Simulation summary

We ran rev-vdW-DF2 on TiW2NbSi4 in Pmm2, #25 (uniaxial strain ∥ [010]: +2%) and found that its average volume per atom is 15 Å3/atom.
When HfAg3 in P63/mmc is calculated with r²SCAN, the formation energy per atom is 0.2 eV atom⁻¹.
We ran PBE+D3(BJ) on ordered In0.5Ga0.5S0.25Se0.75 in P3m1, #156 (under biaxial strain of +1.5% in the (0001) plane) and found that its minimum optical phonon frequency ω_min at the Γ point (imaginary modes negative) is 18.66 1/cm.
When Sb2Se3 in Pnma (+3% uniaxial strain along [010]) is calculated with MACE-MPA-0+D3(BJ) (machine-learned potential), the average volume per atom is 28 Å3/atom. Measurements on unstrained Sb2Se3 (Pnma) find a volume of 27.09 Å³/atom (diffraction).